First-principles data

When unstrained TiO2 (rutile, P42/mnm) is measured, the highest zone-centre phonon is 826 cm⁻¹ (single crystal, B2g mode).
Task: estimate the WC result for rutile (titanium(IV) oxide) (biaxially strained by +2.25% in the (001) plane) (remark: without LO-TO splitting).
Answer: top zone-centre optical mode 759 cm-1

Q: What does PBE+D3(BJ) give for ClFLi₂ (space group P4/mmm)?
A: The atomic volume is 12.6 Å³/atom.

In experiments on unstrained MgO6PtSr3 (K4CdCl6 type, R-3c), a = 9.648, c = 11.117 Å (powder, X-ray Rietveld refinement).
Task: estimate the DFT (LDA) result for MgO₆PtSr₃ (space group R-3c) (-0.8% axial strain in the [1-100] direction).
Answer: lattice parameter along the a axis 9.427 Å, cell parameter along the c axis 11.03 Å, density 6.752 g/cm^3, nearest-neighbor distance averaged over all atoms 2.134 Å, min. Mg–1NN distance 2.134 Å and d_max from Mg to its first coordination shell 2.140 Å

Q: What does HSE06@PBE give for CsF₆HfK (space group P3m1) (biaxially strained by -1.2% in the (0001) plane)?
A: The computed electronic band gap is 9.59 eV.

Experiment gives unstrained K4CdP2 (R-3m) a highest zone-centre phonon of 355 cm⁻¹ (powder, far-infrared absorption).
Q: What does DFT-PBE give for K4CdP2 (space group R-3m) (on the lattice of K4ZnP2) (remark: without LO-TO splitting)?
A: The top zone-centre optical mode is 351 cm-1.

Q: What does DFT-PBEsol give for Pd3Ru2PtSi3 (space group Amm2) (+1% biaxial strain in the (001) plane)?
A: The atomic volume is 14.0 Å³/atom.

Q: What does MACE-MPA-0 (machine-learned potential) give for AlCu2GaO4 (space group P-3m1)?
A: The formation enthalpy is -1.83 eV/atom.

Q: What does DFT-PBE give for Ge₅Si₄Sn (space group R3m)?
A: The formation enthalpy is 0.07 eV/atom.

Q: What does DFT-PBE give for Ga₈NiSc₂ (space group P4/mmm)?
A: The highest spin magnetic moment among all atomic sites is 0.000 μB.

Q: What does DFT-PBEsol give for Ga₆N₈SiZn (space group Pm) (P = 12 GPa)?
A: The atomic volume is 10.5 Å³/atom.

Task: estimate the MACE-MPA-0 (machine-learned potential) result for KYHf2O6 (space group Amm2).
Answer: atomic volume 14.0 Å³/atom

Task: estimate the RPBE result for a sheet of MoSe₃TeW (in-plane uniaxial ε = +1.5%, ⊥ shortest lattice translation, other dimensions kept constant) (remark: doubtful).
Answer: ionization potential (IP) 5.19 eV

Q: What does PET-OMAD-S (machine-learned potential) give for Al₄As₃Sb (space group P-43m)?
A: The Hill-averaged shear modulus GH is 34.18 GPa, the VRH-averaged elastic modulus E is 86.66 GPa, the elastic constant C11 is 92.69 GPa, the elastic constant C12 is 46.88 GPa, the elastic constant C44 is 44.70 GPa and the Poisson's ratio (Hill) is 0.268.

Task: estimate the GLLB-SC result for GeSiC2 (space group P63mc) (on the lattice of TiSiC2).
Answer: reciprocal of the direction-averaged inverse hole effective mass 0.569 m_e

Task: estimate the B3LYP result for AlAs₃GaIn (space group P3m1).
Answer: computed electronic band gap 0.94 eV

Q: What does optB88-vdW give for InN₃ScY (space group C2/m)?
A: The computed electronic band gap is 0.91 eV.

Task: estimate the PET-OMat-S+D3(BJ) (machine-learned potential) result for SrTe₂ (space group Pa-3).
Answer: aggregate compressional wave velocity VP 2.573 km s⁻¹, isotropic aggregate VS 0.940 km s⁻¹ and θD from elastic constants 93.13 K

Q: What does DFT-PBEsol give for scandium orthoaluminate (space group R-3c)?
A: The reciprocal of the direction-averaged inverse hole effective mass is 0.908 m_e.

Task: estimate the RPBE result for In5Sn7 (space group I4mm).
Answer: near-Fermi-level density of states (DOS, window half-width ≈ 0.4 eV) 0.523 states/eV per atom

Task: estimate the DFT-r2SCAN result for C₃NbW₂ (space group P-6m2) (ordered P3m1 structure with 33% unlike-atom pairs).
Answer: density 11.08 g/cm^3, nearest-neighbor distance averaged over all atoms 2.100 Å, lattice parameter along the a axis 3.637 Å and cell parameter along the c axis 12.99 Å

Q: What does PET-OMat-S (machine-learned potential) give for BaPb₂Sb₂ (space group Cmc2₁)?
A: The atomic volume is 37.1 Å³/atom.

Q: What does DFT-r2SCAN give for Au3In2 (space group P-3m1) (remark: doubtful: it includes the strain energy of another functional's geometry)?
A: The formation enthalpy is -0.21 eV/atom.

Q: What does DFT-PBEsol give for LuAlHfO5 (space group Amm2) (at 6 GPa)?
A: The atomic volume is 12.5 Å³/atom.

In experiments on BaS (Fm-3m) at ambient pressure, the melting point is 2500 K (CRC Handbook value).
Q: What does DFT-r2SCAN give for rock-salt BaS (space group Fm-3m) (at 1.5 GPa)?
A: The temperature of fusion (T_fus) is 2551 K.